DFT results

monoclinic chromium(III) chloride by PBE0 -> spin moment of Cr 2.76 μB; vs experiment: CrCl3 (hexagonal): ordered moment 2.7 μB (for Cr, neutron diffraction)
CrB (chromium monoboride) in Cmcm by AM05 -> spin moment of Cr 0.00 μB
scandium chromium oxide (Sc3CrO6) in R-3 by MS2 -> spin moment of Cr 2.40 μB
kosmochlor (NaCrSi2O6) by r2SCAN0 -> spin moment of Cr 2.44 μB; vs experiment: ordered moment 2.3 μB (for Cr)
CrSi in P213 by PBE -> spin moment of Cr 0.30 μB
CrCl2 in Pnnm by r2SCAN+U -> spin moment of Cr 3.44 μB; vs experiment: ordered moment 3.68 μB (for Cr, 4.2 K)
rutile-type chromium dioxide by r2SCAN+D3 -> spin moment of Cr 1.82 μB
strontium chromium oxide (Sr3Cr2O8) in R-3m by r2SCANh -> spin moment of Cr 0.76 μB
spinel cadmium chromium selenide in Fd-3m by r2SCAN -> spin moment of Cr 2.96 μB
corundum-type chromia by BLYP -> spin moment of Cr 2.27 μB; vs experiment: ordered moment 2.8 μB (corundum, for Cr, neutron diffraction)
Cr2N (dichromium nitride) in P-31m by vdW-DF2 -> spin moment of Cr 1.34 μB
CrF2 in P21/c by r2SCAN0 -> spin moment of Cr 3.15 μB; vs experiment: ordered moment 3.6 μB (monoclinic distorted rutile, for Cr, neutron powder diffraction)